DFT results

formula	space group	case	theory	result	lab value
half-Heusler TiPtGe	F-43m	-0.5% biaxial strain in the (111) plane	HSE	theoretical lowest direct bandgap 2.583 eV	-
tetragonal SRO	I4/mcm, tetragonal	ε_[100] = +2.4%, uniaxial	GGA-PBEsol	net magnetic moment μ 0.31 μB per atom	unstrained SrRuO3 (orthorhombic distorted perovskite (GdFeO3 type), Pnma): saturation moment per atom 0.28 μB (high-field magnetization)